{"compound": "PtNi2", "space_group": "C2/m", "system": "(010) surface, 3.7 Å film", "method": "MEAM (force field)", "surface energy [J/m²]": 2.0}
{"compound": "CaZnIn", "space_group": "Pnma, orthorhombic", "system": "V_In[0] defect, 24-atom supercell, referenced to the pure elements", "method": "HSE06", "remark": "doubtful: it includes the strain energy of another functional's geometry", "formation energy [eV]": 1.6}
{"compound": "wurtzite GaN", "method": "PBEsol+D3(BJ)", "calculated widest gap near the Fermi level [eV]": 1.993, "calculated gap between filled and empty levels [eV]": 1.993, "lab value": "band gap = 3.5 eV (wurtzite)"}
{"compound": "Pd2NiSn4", "space_group": "R-3m", "system": "(11-20) surface, 10.5 Å film", "method": "LDA", "density of states within about 0.2 eV of the Fermi level [states/eV per atom]": 0.517}
{"compound": "LaIrZn", "system": "film, in (11-20) orientation,, around 11 Å in thickness", "method": "optB88-vdW", "density of states within about 0.2 eV of the Fermi level [states/eV per atom]": 0.467}
{"compound": "LiPoO2Br", "space_group": "P2_1/m, monoclinic", "system": "(010) surface plane, film thickness 6.1 Å", "method": "HSE06", "calculated band gap [eV]": 4.0}
{"compound": "Pt5AlSi", "space_group": "P4/mmm, tetragonal", "system": "Cd_Al defect, 1 out of 4", "method": "r2SCAN", "lattice constant a [Å]": 3.912, "lattice constant c [Å]": 6.986, "mean distance from the doped site to its 12 nearest neighbours [Å]": 2.843, "change in volume per atom [%]": 1.404}
{"compound": "Hf3S3Se2Te", "space_group": "P3m1, trigonal", "system": "S_Te[0] defect, supercell size: 36 atoms", "method": "rVV10", "density of states within about 0.4 eV of the Fermi level [states/eV per atom]": 0.162}
{"compound": "PbSn4S5", "space_group": "I4", "system": "(100) surface, 18.3 Å film", "method": "AM05", "ionization energy [eV]": 4.4}
{"compound": "CeSI", "space_group": "Pbca", "system": "(001) surface, 7.4 Å film", "method": "CHGNet 0.3.0 (machine-learned potential)", "surface energy [J/m²]": 0.3}
{"compound": "WAgCu", "system": "film, in (100) orientation,, around 11 Å in thickness", "method": "AM05", "calculated band gap [eV]": 0.0}
{"compound": "WMo5N6", "space_group": "R32", "system": "neutral W vacancy, 48-atom cell, from the pure elements", "method": "HSE06", "remark": "doubtful: it includes the strain energy of another functional's geometry", "formation energy [eV]": -1.7}
{"compound": "PdSnS", "space_group": "Pca2_1, orthorhombic", "system": "(010) surface plane, film thickness 12.2 Å", "method": "HISS", "remark": "doubtful: the k-points may have missed a band edge, or a crossing of bands", "calculated band gap [eV]": 0.3}
{"compound": "CoNiZn2", "space_group": "Fm-3m, cubic", "method": "rVV10+SOC", "density of states within about 0.2 eV of the Fermi level [states/eV per atom]": 0.559}
{"compound": "Pd3Bi", "space_group": "Pmma, orthorhombic", "system": "V_Bi[0] defect (site 1 of 2), supercell of 32 atoms, under bismuth-rich conditions", "method": "r2SCAN+SOC", "remark": "doubtful: it includes the strain energy of another functional's geometry", "formation energy [eV]": 2.2}
{"compound": "B2 PdCu", "space_group": "Pm-3m", "system": "Au substituting for Pd, 1 in 16", "method": "r2SCAN", "lattice constant a [Å]": 2.985, "mean distance from the doped site to its 8 nearest neighbours [Å]": 2.609, "change in volume per atom [%]": 0.514}
{"compound": "Ca2MnBiO6", "space_group": "C2/m, monoclinic", "system": "(010) surface plane, film thickness 5.6 Å", "method": "r2SCAN", "remark": "not the ground state", "electron affinity [eV]": 4.6}
{"compound": "MgCd4Se2Te3", "space_group": "Cm", "system": "neutral Se vacancy (site 2 of 2), 30-atom cell", "method": "AM05", "calculated widest gap near the Fermi level [eV]": 0.654, "calculated gap between filled and empty levels [eV]": 0.654}
{"compound": "HfSbS4", "space_group": "C2/m, monoclinic", "method": "r2SCAN+D3(BJ)", "lattice constant a [Å]": 13.43, "lattice constant b [Å]": 3.651, "lattice constant c [Å]": 6.480, "density [g/cm³]": 5.112, "mean distance to the nearest neighbour [Å]": 2.559, "β of the conventional cell [°]": 118.8}
{"compound": "Pd2InO4", "space_group": "C2/c, monoclinic", "method": "r2SCAN+rVV10", "density of states within about 0.4 eV of the Fermi level [states/eV per atom]": 0.309}
{"compound": "Sc2AuGa3", "space_group": "P3m1", "system": "(11-20) surface, 6.5 Å film", "method": "PBEsol", "surface energy [J/m²]": 1.5}
{"compound": "Ti4MoCo3", "space_group": "P4/mmm, tetragonal", "system": "(110) surface plane, film thickness 8.5 Å", "method": "HSE06", "remark": "doubtful: it includes the strain energy of another functional's geometry", "surface energy [J/m²]": 2.1}
{"compound": "V2TaMoS8", "space_group": "P-6m2, hexagonal", "system": "I_S defect (site 4 of 4), 1 out of 24", "method": "r2SCAN-L", "remark": "doubtful: it includes the strain energy of another functional's geometry", "substitution energy [eV]": 0.9}
{"compound": "WGe2", "space_group": "I4/mmm, tetragonal", "method": "revTPSS", "density of states within about 0.4 eV of the Fermi level [states/eV per atom]": 0.255}